According to HSE, TaV₂Ni₆Hg₃ [Cmmm] has a cell volume per atom of 14.0 Å3/atom.

According to r²SCAN, CeIr₃ [R3̄m] (uniaxial strain ε = -1.6% along [112̄0]) has a cell volume per atom of 17.8 Å3/atom. Experimentally, unstrained CeIr3 (R-3m) has a volume of 17.65 Å³/atom (diffraction).

At the r²SCAN level, Y₂Mn₂Ga₂B [C2/m] (biaxially strained by +0.5% in the (100) plane) shows a cell volume per atom of 16.8 Å3/atom.

According to GGA-PBEsol, Ba₆Ni₅O₁₅ [R32] has a cell volume per atom of 13.6 Å3/atom.

At the PET-OMAD-S (machine-learned potential) level, Y₄PAsSb₂ [P2/m] shows a cell volume per atom of 25.6 Å3/atom.

According to GGA-PBEsol, TiIrCoCu [F4̄3m] has a cell volume per atom of 12.7 Å3/atom.

At the HSE level, NbRu5C4 [P4/mmm] shows a cell volume per atom of 10.6 Å3/atom.

At the LAK level, Mo₂Al₃ [I4/mmm] (P = 6 GPa) shows a cell volume per atom of 15.1 Å3/atom.

At the revTPSS level, NaLiBeGeSe₄ [I4̄] (uniaxial strain ε = +0.5% along [001]) shows a cell volume per atom of 23.2 Å3/atom.

At the DFT-LDA level, MnGeI₄ [C2/m] shows a cell volume per atom of 32.5 Å3/atom.

At the optPBE-vdW level, H-phase Ti₂AlC (biaxially strained by +4.5% in the (101̄0) plane) shows a cell volume per atom of 15.1 Å3/atom.

According to GGA-PBEsol, Sn8Si7C [R3m] (at 2 GPa) has a cell volume per atom of 24.8 Å3/atom.

According to r²SCAN, Ho₂CN₂O₂ [P3̄m1] (P = 10 GPa) has a cell volume per atom of 12.9 Å3/atom.

According to GGA-PBEsol, Ca₂Au₄Zn₃Ga [P4̄m2] has a cell volume per atom of 19.5 Å3/atom.

At the HSEsol+SOC level, Ag5PO4Te [P4/nmm] shows a cell volume per atom of 16.0 Å3/atom.

According to DFT-LDA, C2HgN2S2 [C2/m] has a cell volume per atom of 17.0 Å3/atom. As measured, it has a volume of 20.12 Å³/atom (diffraction).

According to r²SCAN+D3(BJ), C₈H₈O₂Te₂ [P1̄] (P = 6 GPa) has a cell volume per atom of 9.1 Å3/atom.

According to GGA-PBEsol, BaSrLi₂Sb₂ [P3̄m1] has a cell volume per atom of 28.8 Å3/atom.

At the ADP (force field) level, hcp copper (biaxially strained by +3% in the (0001) plane) shows a cell volume per atom of 12.2 Å3/atom. Experimentally, unstrained Cu (Fm-3m) has a volume of 11.83 Å³/atom (diffraction).

At the HSE level, KMgBiI6 [P312] (at 3 GPa) shows a cell volume per atom of 38.0 Å3/atom.

According to HSE, Ag2CdSiSeTe3 [Aem2] (Cm order with 42% unlike pairs) has a cell volume per atom of 30.2 Å3/atom.

At the r²SCAN level, CrBi₄Te₇ [C2/m] shows a cell volume per atom of 34.2 Å3/atom.

According to r²SCAN+D3(BJ), 2H-niobium disulfide (biaxially strained by +1.5% in the (0001) plane) has a cell volume per atom of 19.5 Å3/atom.

According to TM, VCo3 [Pm-3m] (+1.6% biaxial strain in the (001) plane) has a cell volume per atom of 10.7 Å3/atom. When unstrained VCo3 (P6/mmm) is measured, the volume is 11.21 Å³/atom (diffraction).